{"compound": "orthorhombic iron oxychloride", "space_group": "Pmmn", "method": "r2SCAN+D3", "m_spin(Fe) [μB]": 3.73}
{"compound": "orthorhombic iron orthosilicate", "space_group": "Pnma", "method": "r2SCAN meta-GGA", "E_coh [eV atom⁻¹]": 5.62}
{"compound": "spinel MnV2O4", "method": "r2SCAN+D4", "B0 [GPa]": 180}
{"compound": "pyrochlore La2Hf2O7", "space_group": "Fd-3m", "measured": "a = 10.78 Å (pyrochlore)", "method": "MS2", "lattice parameter a [Å]": 10.728}
{"compound": "scheelite-type SrMoO4", "space_group": "I41/a", "method": "r2SCAN meta-GGA", "highest Γ phonon frequency (with NAC) [cm-1]": 918}
{"compound": "Rb4Ge(P2Se6)2", "space_group": "Pca21", "measured": "volume = 30.18 Å³/atom (293 K, diffraction)", "method": "vdW-DF-cx", "average volume per atom [Å^3/atom]": 29.4}
{"compound": "cubic calcium titanate", "measured": "CaTiO3 (orthorhombic perovskite, Pnma): formation enthalpy = -1660.6 kJ/mol (298 K)", "method": "HSE06 hybrid DFT", "formation energy per atom [eV atom⁻¹]": -3.22}
{"compound": "rutile manganese(II) fluoride", "space_group": "P42/mnm", "measured": "ordered moment = 4.98 μB (rutile, for Mn, extrapolated to 0 K)", "method": "vdW-DF-cx", "m_spin(Mn) [μB]": 4.14}